crystal, symmetry, system, theory, remark, result, experiment
Co₃Cu₃Sn₂, R3̄m, -, PBE, -, lattice constant a 4.296 angstrom; c-axis lattice parameter 20.71 angstrom; ρ 9.103 g/cm3; average nearest-neighbour interatomic distance 2.535 angstrom, -
GaTa, Cmmm, -3% uniaxial strain along [010], PBE, without LO-TO splitting, highest phonon wavenumber at q = 0 (without LO–TO splitting) 220 cm-1, -
NbTaC₂, R3̄m, -, MACE-MPA-0 (machine-learned potential), -, volume per atom 11.3 Å³ per atom, -
MgO₂, Fm3̄m, -, revTPSS, -, calculated E_gap 0.00 eV, "MgO2 (Pa-3): optical gap = 4.41 eV (nanostructure, UV-Vis absorption)"
Co₅N₈, F4̄3m, -, LDA, -, magnetization M 0.03 μB per atom, -
Sn3P2S3, P-62m, -, PET-OMat-S (machine-learned potential), without LO-TO splitting, highest phonon wavenumber at q = 0 (without LO–TO splitting) 264 cm-1, -
SnSiGe₂, P3m1, -2% biaxial strain in the (0001) plane, LDA, -, volume per atom 23.0 Å³ per atom, -
In₅GaN₆, Pmm2, +1.5% biaxial strain in the (001) plane, MACE-MPA-0 (machine-learned potential), -, volume per atom 15.5 Å³ per atom, -